DFT results

* VHfO4(010) surface in Cmmm, #65, 10.0 Å thick: PBE mean density of states in a window of roughly ±0.2 eV centred on E_F 0.347 states/eV per atom, largest single-site spin moment (m_max) 1.309 Bohr magnetons
* Nb2C in Pnma, (100) surface, 5.4 Å film: PBEsol electron work function 3.5 eV
* ordered NiGe0.5Si0.5(110) surface in Pmm2, #25, 4.5 Å thick: LDA electron work function 4.9 eV
* Si5C2Ge3 in Cm, B substituting for C (site 1 of 2), 1 in 6: PBEsol substitution energy E_sub -1.4 eV
* Si3C2Ge in Imm2, (100) surface, 9.4 Å film: PBEsol mean distance to the closest neighbouring atom 1.957 Å, extent of the slab's atomic coordinates along the surface normal 9.356 Å, minimum atomic pair distance r_min 1.802 Å
* rubidium nickel chloride in P63/mmc, #194: PBEsol unit-cell edge length a 6.882 Å, c-axis length 5.815 Å; vs expt.: a = 6.95, c = 5.9 Å (298 K)
* Cd3HgCl5Br3 in Cm, sheet, 2 layers: HSE06@PBE calculated E_g 3.7 eV
* Sn3TiS7Se, substitutional antimony on the tin site (SbSn) (next to 5 S and 1 Se) in a sheet, Sb doping level: 11.1%: r²SCAN calculated maximum gap around the Fermi energy 0.615 eV, calculated HOMO-LUMO gap 0.000 eV
* rutile tungsten dioxide(100) surface in P42/mnm, #136, 12.5 Å thick: WC electron work function 5.8 eV; vs expt.: WO2 (P21/c): work function 4.95 eV
* SnZrS2Se2 in P2/m, #10, substitutional arsenic on the selenium site (AsSe), 1/8 substitution: PBE+D3(BJ) mean density of states in a window of roughly ±0.4 eV centred on E_F 0.226 states/eV per atom
* hcp ruthenium metal(0001) surface, 17.2 Å thick: PBE electron work function 5.0 eV; vs expt.: work function 5.4 eV ((0001) face)
* C15 Co2Nb in Fd-3m, #227, substitutional titanium on the niobium site (TiNb), 1/8 substitution: PBE substitution energy E_sub -0.4 eV
* MoSeTe in R3m, #160, freestanding sheet, 4L: PBE+D3(BJ) (remark: doubtful: the gap is so narrow that the bands may be crossed or inverted) calculated minimum direct energy gap 0.096 eV
* indium(III) phosphide, (110) thin film, thickness ≈ 8 Å, N substituted for the outermost P: HSE06 (remark: doubtful: the step to a band edge, which was taken from another method's bands, may not hold here) calculated E_g 0.5 eV
* α-ThSi2-type lanthanum disilicide(100) surface in I41/amd, #141, 8.7 Å thick: PET-OMat-S (machine-learned potential) surface formation energy 0.9 J/m²
* cesium in P63/mmc, #194, substitutional rubidium atom (RbCs), 1/36 substitution: PET-OMat-S (machine-learned potential) substitution energy E_sub 0.0 eV
* calcium chromite in Fd-3m, #227: r²SCAN (remark: doubtful) hole effective mass (harmonic mean over directions) 3.529 m_e
* sodium thioarsenate in I-43m, #217, substitutional tin on the arsenic site (SnAs), 1/4 substitution: PBE substitution energy E_sub 0.5 eV
* Ge5Si in Imm2, (010) surface, 6.0 Å film, hydrogen-capped: HSE06@PBE calculated minimum direct energy gap 2.119 eV
* Sb2SeTe2 in R3m, #160: PET-OMat-S+D3(BJ) (machine-learned potential) volume per atom 30 A^3/atom; vs expt.: Sb2SeTe2 (R-3m): volume 30.32 Å³/atom (302 K, diffraction)
* ordered Mg0.25Zn0.75O in P3m1, #156: rigid-ion Morse (force field) volume per atom 12 A^3/atom
* ordered Cd0.5Hg0.5Se0.5Te0.5 in P3m1, #156: PBE formation energy from the elements -0.3 eV atom⁻¹
* PdNiGe2 in Pmn21: optB86b-vdW mean density of states in a window of roughly ±0.2 eV centred on E_F 0.263 states/eV per atom
* β-zirconium nitride chloride, freestanding sheet, 2L: r²SCAN+rVV10 CBM effective mass 0.54 m_e